Computed values

A (010) film of HfWO4 (about 10 Å thick ({110} on the underlying tetragonal axes), with S for the outermost O) was studied in DFT (PBEsol), where its work function equals 4.23 eV.

The (010) face of orthorhombic GaAl₂P₃ (Imm2) (17.4 Å thick film) was studied in DFT (PBEsol), where its surface energy equals 1.04 J/m².

Within DFT (PBE), hexagonal TaMoS₄ (P6̄m2) is found to have a density of states within about 0.4 eV of the Fermi level of 0.325 states/eV per atom.

Within DFT (PBE), the (110) face of fluorite-type SrCl₂ (Fm3̄m) (12.2 Å thick film) is found to have a calculated band gap of 4.60 eV. Measurements on bulk SrCl2 (Fm-3m) find a band gap of 7.5 eV.

triclinic YScTa₂O₈ (P1) was studied in DFT (PBE) (remark: doubtful: it includes the strain energy of another functional's geometry), where its energy of mixing from ScTaO4 and YTaO4 in the Pc structure equals 29.84 meV/atom.

Within DFT (LDA), the (110) face of orthorhombic FeNiB (Fmmm) (7.1 Å thick film) is found to have a density of states within about 0.2 eV of the Fermi level of 0.944 states/eV per atom, a spin polarisation near the Fermi level of -35.24 % and a largest spin moment on one atom of 2.608 μB.

A 2D slab of trigonal WSeTe (P3̄m1) (2-layer) was studied in r2SCAN+D3(BJ) (remark: doubtful), where its ionization energy equals 5.50 eV.

Within PBE0@PBE, CuPt-ordered GaP₀.₅As₀.₅ is found to have a calculated widest gap near the Fermi level of 2.134 eV and a calculated gap between filled and empty levels of 2.134 eV. Experimentally, GaP0.5As0.5 (alloy, F-43m) has a band gap of 2.0 eV (300 K).

Within WC, Ti5CN4 (C2/m) is found to have a density of states within about 0.4 eV of the Fermi level of 0.371 states/eV per atom.

Within DFT (PBEsol), the (001) face of cubic Mn (Fm3̄m) (14.0 Å thick film) (remark: doubtful) is found to have a density of states within about 0.2 eV of the Fermi level of 1.582 states/eV per atom.

Within DFT (r2SCAN), tetragonal ordered Sr₀.₅Ca₀.₅TiO₃ (P4/mmm) is found to have a volume of 11.7 Å³ per atom.

Within DFT (PBE), a (110) surface slab of HfCoSi (~8 Å thick, indexed on the ordered crystal's axes, outermost Co replaced by Ni) is found to have a density of states within about 0.2 eV of the Fermi level of 0.795 states/eV per atom, a largest spin moment on one atom of 0.000 μB and a spin polarisation near the Fermi level of -0.42 %.

Within DFT (PBEsol), Zn2TeS (P-4m2) is found to have a highest zone-centre vibration of the computed cell of 296.4 cm⁻¹ and an energy of mixing from ZnTe and ZnS in the F-43m structure of 62.32 meV/atom.

Within WC, rock-salt HfN (Fm-3m) is found to have a density of states within about 0.4 eV of the Fermi level of 0.290 states/eV per atom.

Within MS2, a (100) film of RbAuS (about 10 Å thick, with Tl for the outermost Au) is found to have an ionization energy of 4.61 eV.

Within WC, a neutral O interstitial (Oᵢ) in trigonal Hf₂TiC₃ (P3̄m1) (24 atoms per supercell) is found to have a density of states within about 0.4 eV of the Fermi level of 0.163 states/eV per atom.